Calculated properties

We ran r2SCAN meta-GGA on AuNa5Sb2 (P63/mmc) and found that its calculated band-gap energy is 0.48 eV.
When Ni2NaP2 (I4/mmm) is calculated with r²SCAN+rVV10, the density is 5.01 g/cm³, the cohesive energy per atom is 4.19 eV per atom and the electronic DOS g(E_F) is 0.50 per eV per atom.
When AuTlSe (Pmma) is calculated with r²SCAN+rVV10, the density is 9.77 g/cm³ and the cohesive energy per atom is 3.23 eV per atom.
We ran r²SCAN+rVV10 on PaO2I (C2/m) and found that its net magnetization is 0.00 Bohr magnetons per atom.
We ran r²SCAN+U+rVV10 fit to orders on CoCa4O5 (R-3m) (transition: Néel) and found that its molecular-field Néel point (fit to ordered spin states) is 73 K, its Curie-Weiss temperature from energy mapping is 70 K, its magnon bandwidth from energy mapping is 19 meV and its magnon velocity from energy mapping is 0.6 km s⁻¹.
When Ca3Pd4B4C3 (I4/mmm) is calculated with r²SCAN+rVV10, the E_f is -0.33 eV per atom.
When Ru2SiAs (P21/m) is calculated with r2SCAN meta-GGA, the density is 8.92 g/cm³, the ΔE vs. competing phases is 42 meV atom⁻¹, the cohesive energy per atom is 5.49 eV per atom and the electronic DOS g(E_F) is 0.31 per eV per atom.
We ran HSEsol on Al2LiRbSe4 (Pma2) and found that its calculated band-gap energy is 3.09 eV.
When ZrCa2N2 (P-3m1) is calculated with r²SCAN+rVV10, the density is 3.85 g/cm³, the ΔE vs. competing phases is 59 meV atom⁻¹, the cohesive energy per atom is 5.41 eV per atom and the electronic DOS g(E_F) is 0.34 per eV per atom.
When CsAu3Se2 (P-3m1) is calculated with HSE06 hybrid DFT, the calculated minimum direct energy gap is 3.35 eV, the density is 7.09 g/cm³ and the ΔE vs. competing phases is -57 meV atom⁻¹.
We ran r²SCAN+D4 on NbZrI5 (P1) (remark: the crystal is unstable) and found that its reaction energy for release of solid iodine is 0.74 eV per I atom.
We ran r²SCAN+U on Al2CoNa3O6 (P-3m1) and found that its V/N is 9.4 Å³ per atom.
In experiments on YLiO2 (P21/c), the volume is 12.87 Å³/atom (diffraction). When tetragonal YLiO2 is calculated with r2SCAN meta-GGA, the V/N is 12.8 Å³ per atom.
We ran r2SCAN meta-GGA on Ti2FeRbO6 (Cmcm) and found that its E_f is -2.74 eV per atom.
We ran r²SCAN+U on V3K2O5 (Cm) and found that its E_f is -2.18 eV per atom.
When Bi3IrRh2Zr3 (Imm2) is calculated with r²SCAN+D4, the density is 10.95 g/cm³ and the ΔE vs. competing phases is 0 meV atom⁻¹.